DFT results

## Nb2TaMoP4 (No. 187)
MACE-MPA-0 (machine-learned potential) results
elastic constant C44: 157.3 GPa

## Al5P4Bi (No. 82)
PET-OMat-S (machine-learned potential) results
elastic constant C44: 53.02 GPa

## Sn3Si5 (P-43m)
GGA-PBE results
elastic constant C44: 50.93 GPa
Poisson's ratio (Hill average): 0.227
Vickers hardness (empirical estimate): 6.275 GPa
longitudinal speed of sound in a polycrystal: 5.427 km/s
transverse speed of sound in a polycrystal: 3.226 km/s
elastic Debye temperature: 359.8 K

## germanium monosulfide (No. 160)
LDA results
elastic constant C44: 60.81 GPa
Poisson's ratio (Hill average): 0.208
longitudinal speed of sound in a polycrystal: 4.983 km/s
transverse speed of sound in a polycrystal: 3.025 km/s
elastic Debye temperature: 373.8 K

## PbAlS2F (P4/mmm)
LDA results
elastic constant C44: 57.40 GPa

## VSiC2 (P63mc)
PET-OMAD-S (machine-learned potential) results
elastic constant C44: 71.05 GPa

## Ta5Al2C3 (No. 166)
PET-OMat-S (machine-learned potential) results
elastic constant C44: 149.9 GPa

## ZnInPS (R3m)
PET-OMAD-S (machine-learned potential) results
elastic constant C44: 25.84 GPa

## SnCdSeTe (No. 123)
PET-OMAD-S (machine-learned potential) results
elastic constant C44: 17.42 GPa
Poisson's ratio (Hill average): 0.301
longitudinal speed of sound in a polycrystal: 3.555 km/s
transverse speed of sound in a polycrystal: 1.897 km/s
elastic Debye temperature: 211.5 K

## ordered Cd0.5Hg0.5Se0.5Te0.5 (No. 156)
GGA-PBE results
elastic constant C44: 11.10 GPa
Poisson's ratio (Hill average): 0.350
longitudinal speed of sound in a polycrystal: 2.953 km/s
transverse speed of sound in a polycrystal: 1.420 km/s
elastic Debye temperature: 147.0 K

## GeSi7C7Sn (P3m1)
MACE-MPA-0 (machine-learned potential) results
elastic constant C44: 68.14 GPa
Poisson's ratio (Hill average): 0.273
Vickers hardness (empirical estimate): 12.98 GPa
longitudinal speed of sound in a polycrystal: 8.281 km/s
transverse speed of sound in a polycrystal: 4.629 km/s
elastic Debye temperature: 666.3 K

## Sn3Si4Ge7 (No. 160), ordered, space group R3m, 29% unlike pairs
MACE-MPA-0 (machine-learned potential) results
elastic constant C44: 24.72 GPa
Poisson's ratio (Hill average): 0.308
Vickers hardness (empirical estimate): 4.213 GPa
longitudinal speed of sound in a polycrystal: 4.639 km/s
transverse speed of sound in a polycrystal: 2.442 km/s
elastic Debye temperature: 278.9 K

## niobium arsenide (No. 109)
r²SCAN results
elastic constant C44: 90.08 GPa
Poisson's ratio (Hill average): 0.267
longitudinal speed of sound in a polycrystal: 6.129 km/s
transverse speed of sound in a polycrystal: 3.458 km/s
elastic Debye temperature: 440.4 K
experiment: Debye temperature = 450 K (Weyl semimetal phase, single crystal, calorimetric, thermal relaxation calorimetry)

## ordered AlAs0.5Sb0.5 (No. 115)
PET-MAD-S 1.6+D3(BJ) (machine-learned potential) results
elastic constant C44: 44.52 GPa
Poisson's ratio (Hill average): 0.264
Vickers hardness (empirical estimate): 5.050 GPa
longitudinal speed of sound in a polycrystal: 5.080 km/s
transverse speed of sound in a polycrystal: 2.876 km/s
elastic Debye temperature: 322.5 K

## CuAuZn2Ge2 (No. 160)
PET-OMat-S (machine-learned potential) results
elastic constant C44: 18.46 GPa
Poisson's ratio (Hill average): 0.411
longitudinal speed of sound in a polycrystal: 3.577 km/s
transverse speed of sound in a polycrystal: 1.388 km/s
elastic Debye temperature: 179.3 K

## ordered Hf0.5Zr0.5GeO4 (No. 119)
SevenNet-l3i5 (machine-learned potential) results
elastic constant C44: 79.90 GPa
Poisson's ratio (Hill average): 0.314
longitudinal speed of sound in a polycrystal: 7.017 km/s
transverse speed of sound in a polycrystal: 3.651 km/s
elastic Debye temperature: 531.3 K

## platinum (No. 225)
GGA-PBEsol results
elastic constant C44: 95.37 GPa
Poisson's ratio (Hill average): 0.378
longitudinal speed of sound in a polycrystal: 4.327 km/s
transverse speed of sound in a polycrystal: 1.920 km/s
elastic Debye temperature: 260.9 K
experiment: C44 = 77 GPa (extrapolated to 0 K), Poisson's ratio = 0.38 (polycrystal, 295 K), longitudinal speed of sound = 3.96 km/s (298 K), transverse speed of sound = 1730 m/s (293 K), Debye temperature = 240 K (compiled low-temperature limit)

## ordered ScIn0.5Al0.5O3 (No. 146)
MACE-MPA-0 (machine-learned potential) results
elastic constant C44: 83.70 GPa
Poisson's ratio (Hill average): 0.292
longitudinal speed of sound in a polycrystal: 7.710 km/s
transverse speed of sound in a polycrystal: 4.177 km/s
elastic Debye temperature: 617.2 K

## ordered Sn0.5Ge0.5S (No. 166)
PET-MAD-S 1.6 (machine-learned potential) results
elastic constant C44: 50.29 GPa
Poisson's ratio (Hill average): 0.256
longitudinal speed of sound in a polycrystal: 4.593 km/s
transverse speed of sound in a polycrystal: 2.632 km/s
elastic Debye temperature: 309.3 K

## CaMgNb2P4 (No. 123)
GGA-PBE results
elastic constant C44: 47.51 GPa
Poisson's ratio (Hill average): 0.267
longitudinal speed of sound in a polycrystal: 6.652 km/s
transverse speed of sound in a polycrystal: 3.752 km/s
elastic Debye temperature: 474.1 K

## Ta5VN6 (No. 174)
PET-MAD-S 1.6 (machine-learned potential) results
elastic constant C44: 172.3 GPa
Poisson's ratio (Hill average): 0.249
longitudinal speed of sound in a polycrystal: 6.146 km/s
transverse speed of sound in a polycrystal: 3.552 km/s
elastic Debye temperature: 525.9 K

## alpha-chromium
GGA-PBEsol results
elastic constant C44: 107.0 GPa
Poisson's ratio (Hill average): 0.295
longitudinal speed of sound in a polycrystal: 7.738 km/s
transverse speed of sound in a polycrystal: 4.175 km/s
elastic Debye temperature: 620.6 K
experiment: C44 = 101 GPa (cubic, single crystal, 298 K, adiabatic), Poisson's ratio = 0.21 (bcc), longitudinal speed of sound = 6608 m/s (293 K), transverse speed of sound = 4.03 km/s (polycrystal, 293 K), Debye temperature = 630 K (compiled low-temperature limit)

## face-centered cubic lanthanum
r²SCAN results
elastic constant C44: 14.50 GPa
Poisson's ratio (Hill average): 0.301
longitudinal speed of sound in a polycrystal: 2.407 km/s
transverse speed of sound in a polycrystal: 1.284 km/s
elastic Debye temperature: 128.4 K
experiment: C44 = 18 GPa (fcc), Poisson's ratio = 0.28 (fcc, polycrystal, derived from measured elastic moduli), Debye temperature = 142 K (β, low temperature limit); La (hexagonal, P63/mmc): longitudinal speed of sound = 2.77 km/s (293 K); La (α, P63/mmc): transverse speed of sound = 1540 m/s

## SbAlNP (P3m1)
PET-OMat-S (machine-learned potential) results
elastic constant C44: 15.84 GPa

## Pd (Fm-3m)
GGA-PBE results
elastic constant C44: 64.99 GPa
experiment: C44 = 71.73 GPa (fcc, single crystal, 300 K, adiabatic)

## AgNiCu2 (No. 99)
EAM (force field) results
elastic constant C44: 55.73 GPa
Poisson's ratio (Hill average): 0.381
longitudinal speed of sound in a polycrystal: 4.075 km/s
transverse speed of sound in a polycrystal: 1.786 km/s
elastic Debye temperature: 253.1 K

## Pb3C2Ge (No. 186)
PET-OMat-S (machine-learned potential) results
elastic constant C44: 19.89 GPa

## Ta3W4 (No. 146)
PET-MAD-S 1.6 (machine-learned potential) results
elastic constant C44: 80.94 GPa
Poisson's ratio (Hill average): 0.312
longitudinal speed of sound in a polycrystal: 4.093 km/s
transverse speed of sound in a polycrystal: 2.140 km/s
elastic Debye temperature: 278.7 K

## Al2AsBi (No. 156), fixed Al2AsSb cell
PET-OMat-S (machine-learned potential) results
elastic constant C44: 23.21 GPa
Poisson's ratio (Hill average): 0.317
longitudinal speed of sound in a polycrystal: 4.335 km/s
transverse speed of sound in a polycrystal: 2.245 km/s
elastic Debye temperature: 250.0 K

## MnZnC2O6 (No. 148)
MACE-MPA-0 (machine-learned potential) results
elastic constant C44: 33.86 GPa
Poisson's ratio (Hill average): 0.323
longitudinal speed of sound in a polycrystal: 6.576 km/s
transverse speed of sound in a polycrystal: 3.366 km/s
elastic Debye temperature: 513.6 K

## B2NP (No. 187)
GFN1-xTB (tight binding) results
remark: doubtful: it relaxed to a cell whose proportions differ from the given one's by over 8%
elastic constant C44: 4.17 GPa

## PtPdSi (No. 119)
PET-OMat-S (machine-learned potential) results
remark: doubtful
elastic constant C44: 43.09 GPa
Poisson's ratio (Hill average): 0.406
longitudinal speed of sound in a polycrystal: 4.334 km/s
transverse speed of sound in a polycrystal: 1.723 km/s
elastic Debye temperature: 232.2 K